Computed values

Compound; Space group; Case; measured; Theory; Remark; Result
MgLu2TiO6; R-3; -; -; DD-RSH-CAM+SOC; -; theoretical band-gap energy 6.63 eV
NiCo2Si3; C2/m, #12; -; -; DFT-HSE06; -; theoretical band-gap energy 0.00 eV
BiBa4Sb3O10; P1, #1; -; -; DFT-HSE06; -; theoretical band-gap energy 2.78 eV
Mo3WS6Te2; P3m1, #156; -1.2% biaxial strain parallel to (0001); -; rVV10; -; "total energy per atom referenced to zero strain 4.188 meV/atom; ⟨σ_∥⟩ (tension positive) -2.796 GPa"
CuAlSTe; Cc; +3% biaxial strain in the (001) plane; -; DFT-r2SCAN; -; "total energy per atom referenced to zero strain 9.519 meV/atom; ⟨σ_∥⟩ (tension positive) 2.188 GPa"
SrBa2O3; Cmcm, #63; 1.5 GPa; -; DD-RSH-CAM; -; theoretical band-gap energy 5.28 eV
La2Si2O7; C2/m, #12; lattice fixed to that of La2Ti2O7; unstrained La2Si2O7 (phase not stated): refractive index 1.752 (at 589 nm, least principal value); DFT-r2SCAN; -; "lowest q = 0 optical phonon frequency ν_opt (minus sign if imaginary) 54.17 1/cm; direction-averaged optical dielectric constant 3.126; n_avg (long-wavelength limit, mean over directions) 1.768"
InAgPdNi; Pmmm, #47; -; -; rMS-RPBEl; doubtful; average v_F 4.656 10⁵ m/s
L12 Pt3Mn; Pm-3m, #221; +1.6% biaxial strain parallel to (110); unstrained Pt3Mn (Pm-3m): saturation moment per atom 1.01 μB; DFT-HSE06; -; magnetic moment per atom 1.28 Bohr magnetons per atom
Mg2BrI3; Pm, #6; +3% strain along [010], no Poisson relaxation; -; rVV10; without LO-TO splitting; highest Γ-point phonon frequency 251 1/cm
SnGa4Sb2S; I-42m, #121; -; -; PET-OMAD-S (machine-learned potential); -; bulk modulus K 48 GPa
Hg3STeSe; Cc, #9; -; -; BEEF-vdW; -; theoretical band-gap energy 0.00 eV
AlIn2ScN4; Pmm2, #25; -; -; DFT-r2SCAN; without LO-TO splitting; highest Γ-point phonon frequency 655 1/cm
MgGe2O5; Cmcm, #63; -; -; DSH; -; theoretical E_g^dir 6.080 eV
ZrCs2I6; Fm-3m, #225; -; -; DFT-r2SCAN; -; cell volume per atom 45.9 Å³ per atom
Zr2N2Te; P63/mmc, #194; +1% biaxial strain parallel to (0001); -; DFT-PBEsol; -; cell volume per atom 16.5 Å³ per atom